DFT results

Calculations on Mg6ZnO7 (R-3m) (+1% biaxial strain in the (11-20) plane) with DFT (PBE) yield a calculated energy band gap of 3.17 eV. Calculations on the indium gallium aluminum oxide In2GaAlO6 (P-6m2) (+1.6% strain along the [0001] axis, no transverse cell relaxation) with DFT (LDA) yield a calculated energy band gap of 1.39 eV. Calculations on tetragonal barium metatitanate (P4mm) (+1% (100) biaxial strain) with DFT (r2SCAN) yield a calculated energy band gap of 2.22 eV. As measured, unstrained BaTiO3 (perovskite, P4mm) has a band gap of 3.3 eV (approximate). With HSE06@PBE, we obtain for Ga3PAs2 (P3m1) ([1-100], [0001] shear strain component = +1.12%) a calculated energy band gap of 1.60 eV. With WC, we obtain for Pb3CdSe4 (C2/m) (+1.5% biaxial strain in the (100) plane) a calculated energy band gap of 0.64 eV. With MS2, we obtain for PbHf2SiO8 (P2) (lattice parameters set to SnHf2SiO8 values) a calculated energy band gap of 2.68 eV. Calculations on ordered In0.25Ga0.75P (P3m1) with DFT (r2SCAN) yield a calculated energy band gap of 1.25 eV. With PW91, we obtain for Zr2Tl3Al3 intermetallic (P-4m2) a calculated energy band gap of 0.00 eV. With rSCAN, we obtain for the niobium tungsten titanium oxide NbWTi2O8 (Pm) a calculated energy band gap of 0.00 eV. Calculations on InAlPSb (Pmm2) (-3% uniaxial strain along [001]) with HSE06@PBE yield a calculated energy band gap of 0.95 eV. With DFT (PBEsol), we obtain for the barium iron telluride Ba2FeTe3 (P-6) a calculated energy band gap of 0.00 eV. Calculations on BiSbTe3 (C2/m) (ordering with C2/m symmetry, 56% of pairs unlike) with hybrid DFT (HSE06) yield a calculated energy band gap of 0.34 eV. Calculations on hexagonal yttrium disilicide with PBEsol+SOC yield a calculated energy band gap of 0.00 eV. In experiments on YSi2 (phase not stated), the band gap is 0 eV (metallic, no gap). Calculations on W2MoO9 (P4/mmm) (at 8 GPa) with DFT (r2SCAN) yield a calculated energy band gap of 0.21 eV. Calculations on Ga3AlSb4 (Cc) with SCAN yield a calculated energy band gap of 0.29 eV. With DFT (PBEsol), we obtain for the barium strontium hafnium oxide BaSrHf2O6 (P4/mmm) (-1% (100) biaxial strain) a calculated energy band gap of 3.56 eV. Calculations on tetragonal PbTiO3 (P4mm) (-1% uniaxial strain along [001]) with DFT (LDA) yield a calculated energy band gap of 1.60 eV. With DFT (PBEsol), we obtain for the chromium manganese oxide CrMnO4 (Cmmm) (ε_[100] = -0.75%, uniaxial) a calculated energy band gap of 0.00 eV. Calculations on the lithium osmium calcium oxide LiOsCa2O6 (Fm-3m) (pressurized to 6 GPa) with r2SCAN+SOC yield a calculated energy band gap of 0.00 eV. With DFT (PBE), we obtain for Ca2VN3 (C2/c) (at 2 GPa) a calculated energy band gap of 1.76 eV. With rev-vdW-DF2, we obtain for Ta2N2PI (Pc) a calculated energy band gap of 0.00 eV. Calculations on wurtzite BeTe (P63mc) (-3.6% biaxial strain in the (0001) plane) with DFT (LDA) yield a calculated energy band gap of 1.44 eV. Measurements on unstrained BeTe (zinc blende, F-43m) find a band gap of 2.8 eV (300 K, indirect, optical reflection). Calculations on germanium(IV) oxide (C222_1) with HSE06@PBE yield a calculated energy band gap of 5.35 eV. As measured, GeO2 (rutile, P42/mnm) has an optical gap of 5.35 eV (direct-allowed transition). With GW (G0W0 from PBE), we obtain for 1T-hafnium(IV) sulfide (-1% (0001) biaxial strain) a calculated energy band gap of 1.69 eV. Experimentally, unstrained HfS2 (1T, CdI2-type, P-3m1) has a band gap of 1.99 eV (300 K, optical absorption). With DFT (LDA), we obtain for the hafnium tin oxide Hf3SnO8 (P-43m) a calculated energy band gap of 4.16 eV. With DFT (LDA), we obtain for the cobalt nickel boride CoNi3B2 (Fmm2) (+1.5% biaxial strain in (001), no Poisson relaxation) a calculated energy band gap of 0.00 eV. Calculations on ordered CdS0.5Se0.5 (P3m1) (+3% biaxial strain in (11-20), no Poisson relaxation) with DFT (PBEsol) yield a calculated energy band gap of 0.45 eV. Calculations on PbZnSSe (Pmm2) with hybrid DFT (HSE06) yield a calculated energy band gap of 1.04 eV. With DFT (PBE), we obtain for defect chalcopyrite cadmium indium telluride (ε_[001] = +0.8%, uniaxial) a calculated energy band gap of 0.77 eV. When unstrained CdIn2Te4 (I-4) is measured, the band gap is 1.15 eV (293 K, indirect, unpolarized, optical absorption). With DFT (PBE), we obtain for Ni (Fm-3m) (+1.6% uniaxial strain along [001], other dimensions held) a calculated energy band gap of 0.00 eV. In the lab, unstrained Ni (Fm-3m) shows a band gap of 0 eV (a metal, no gap). With DFT (LDA), we obtain for the thallium aluminum hydride TlAlH4 (I4/mcm) a calculated energy band gap of 0.00 eV. Calculations on Y2InN3 (P-3m1) (+2% uniaxial strain along [0001]) with WC yield a calculated energy band gap of 0.51 eV.